First-principles data

r2SCAN predicts that a Mn-on-Ir substitution in TaMoIr₂ (space group No. 123) (1 in 16) has an a of 3.954 Å, a unit-cell edge length c of 3.906 Å, an average distance from the dopant site to its 12 nearest neighbors of 2.796 Å and a volume change per atom of 0.005 %.
PBEsol predicts that Pb₃Sn₂S₃Se₂ (space group No. 8) has an a of 7.246 Å, a b-axis lattice constant of 4.185 Å, a unit-cell edge length c of 17.26 Å, a crystallographic density D_x of 7.136 g/cm^3, an average nearest-neighbor distance ⟨d_NN⟩ of 2.919 Å and a mean Se–neighbor distance (6 nearest neighbors) of 3.002 Å.
r2SCAN predicts that Se (space group No. 221) has an a of 2.814 Å. In experiments on it, a = 2.97 Å (α'-Se cubic).
r2SCAN gives Ta4WRu3 (space group I4/mmm) an a of 4.491 Å and a unit-cell edge length c of 12.66 Å.
r2SCAN+rVV10 gives 1T-TiS₂ an a of 3.411 Å and a unit-cell edge length c of 5.738 Å. Experimentally, TiS2 (P-3m1) has a = 3.407, c = 5.695 Å (CdI2 type, single crystal, X-ray diffraction).
HSE06 gives LiNbO3-type ZnGeO₃ (space group No. 161) an a of 5.012 Å and a unit-cell edge length c of 13.05 Å.
r2SCAN+D3(BJ) predicts that an As-on-Bi substitution in tetradymite-type Bi₂Te₂Se (space group No. 166) (1 in 14) has an a of 4.284 Å, a unit-cell edge length c of 30.98 Å, an average distance from the dopant site to its 6 nearest neighbors of 2.972 Å and a volume change per atom of -0.947 %.
r2SCAN gives Hg substituting for Al in Ga5AlAs2Sb4 (space group Pm) (1 in 4) an a of 7.350 Å, a b-axis lattice constant of 4.226 Å, a unit-cell edge length c of 10.40 Å, an average distance from the dopant site to its 4 nearest neighbors of 2.689 Å and a volume change per atom of 0.538 %.
HSE06 predicts that Li₃TaSSe₃ (space group No. 160) has an a of 8.710 Å and a unit-cell edge length c of 11.08 Å.
r2SCAN gives W2Ir9Pd (space group P4/mmm) an a of 3.874 Å and a unit-cell edge length c of 11.56 Å.
r2SCAN predicts that a Zn-on-Cu substitution in Rb₂Cu₂TiS₄ (space group No. 132) (1 in 8) has an a of 5.601 Å, a unit-cell edge length c of 13.34 Å, an average distance from the dopant site to its 4 nearest neighbors of 2.381 Å and a volume change per atom of 0.747 %.
r2SCAN gives a Hg-on-In substitution in InSbSnS (space group No. 160) (1 in 8) an a of 4.771 Å, a unit-cell edge length c of 18.87 Å, an average distance from the dopant site to its 4 nearest neighbors of 2.803 Å and a volume change per atom of 0.363 %.
HSE06 predicts that Ni₃Sb₄O₆F₆ (space group No. 217) (remark: not the ground state) has an a of 8.128 Å. As measured, it has a = 8.078 Å.
PBEsol gives bixbyite Sc₂O₃ an a of 9.788 Å. When it is measured, a = 9.86 Å.
r2SCAN gives CdHg3S2Te2 (space group Amm2) an a of 4.435 Å, a b-axis lattice constant of 8.863 Å, a unit-cell edge length c of 12.43 Å, a crystallographic density D_x of 7.023 g/cm^3, an average nearest-neighbor distance ⟨d_NN⟩ of 2.654 Å and a mean Te–neighbor distance (4 nearest neighbors) of 2.809 Å.
r2SCAN predicts that Y3ScAl4 (space group P4/mmm) has an a of 3.537 Å, a unit-cell edge length c of 14.27 Å, a crystallographic density D_x of 3.904 g/cm^3, an average nearest-neighbor distance ⟨d_NN⟩ of 3.045 Å and a shortest interatomic distance d_min of 2.934 Å.
r2SCAN predicts that Hf₃In (space group No. 194) has an a of 6.254 Å, a unit-cell edge length c of 5.093 Å, a crystallographic density D_x of 12.52 g/cm^3, an average nearest-neighbor distance ⟨d_NN⟩ of 3.119 Å and a mean In–neighbor distance (12 nearest neighbors) of 3.123 Å.
r2SCAN gives RbNa₂AcI₆ (space group No. 146) an a of 8.363 Å and a unit-cell edge length c of 22.69 Å.
PBEsol predicts that a Pt-on-Pd substitution in V₆PdSb (space group No. 200) (1 in 4) has an a of 4.820 Å, an average distance from the dopant site to its 12 nearest neighbors of 2.676 Å and a volume change per atom of -0.002 %.
r2SCAN gives a Hg-on-Ag substitution (8-fold site) in Ag₂CuAsO₄ (space group No. 1) (1 in 10) an a of 5.182 Å, a b-axis lattice constant of 5.136 Å, a unit-cell edge length c of 5.237 Å, an average distance from the dopant site to its 8 nearest neighbors of 2.862 Å and a volume change per atom of 0.023 %.
PBEsol predicts that a S-on-Se substitution (site 2 of 2) in ordered In₀.₅Al₀.₅Se (space group No. 9) (1 in 16) has an a of 9.630 Å, a b-axis lattice constant of 8.760 Å, a unit-cell edge length c of 6.417 Å, an average distance from the dopant site to its 2 nearest neighbors of 2.280 Å and a volume change per atom of -0.487 %.
r2SCAN gives LaPd (space group No. 62) an a of 7.471 Å, a b-axis lattice constant of 4.724 Å and a unit-cell edge length c of 5.789 Å.
r2SCAN gives TiTaO₄ (space group No. 14) an a of 5.606 Å, a b-axis lattice constant of 4.716 Å, a unit-cell edge length c of 5.636 Å, a crystallographic density D_x of 7.145 g/cm^3, an average nearest-neighbor distance ⟨d_NN⟩ of 1.982 Å and a conventional unit-cell parameter β of 114.0 degrees.
r2SCAN gives CaZnIn (space group No. 157) an a of 7.407 Å and a unit-cell edge length c of 4.537 Å.
r2SCAN gives LaBiO₃ (space group No. 148) an a of 6.318 Å and a unit-cell edge length c of 14.93 Å.
r2SCAN gives Ga4N2PAs (space group Pm) an a of 5.916 Å, a b-axis lattice constant of 3.539 Å and a unit-cell edge length c of 6.165 Å.
PBEsol predicts that a (101) film of Th2Ge (about 12 Å thick) has an a of 7.326 Å, a b-axis lattice constant of 9.454 Å, an average nearest-neighbor distance ⟨d_NN⟩ of 3.037 Å and a vertical height h between the lowest and highest atoms of 9.698 Å.
r2SCAN predicts that a Ga-on-In substitution in In₂AlBSb₄ (space group No. 25) (1 in 8) has an a of 4.283 Å, a b-axis lattice constant of 8.609 Å, a unit-cell edge length c of 6.204 Å, an average distance from the dopant site to its 4 nearest neighbors of 2.654 Å and a volume change per atom of -1.317 %.
PBEsol gives a Mn-on-Ni substitution (next to 1 Cr and 11 Ni) in CrNi₈ (space group No. 139) (1 in 24) (remark: doubtful) an a of 7.362 Å, a unit-cell edge length c of 3.469 Å, an average distance from the dopant site to its 12 nearest neighbors of 2.460 Å and a volume change per atom of 0.635 %.
r2SCAN+rVV10 gives an In-on-Hf substitution (10-fold site) in Hf₃Te₂ (space group No. 139) (1 in 15) an a of 3.667 Å, a unit-cell edge length c of 18.27 Å, an average distance from the dopant site to its 10 nearest neighbors of 3.117 Å and a volume change per atom of -0.939 %.
PBEsol predicts that Ni substituting for Cr in A15 Cr3Rh (space group Pm-3n) (1 in 24) has an a of 4.571 Å, an average distance from the dopant site to its 14 nearest neighbors of 2.639 Å and a volume change per atom of -0.162 %.
r2SCAN predicts that CaNi₂Ga (space group No. 194) has an a of 4.099 Å and a unit-cell edge length c of 9.767 Å.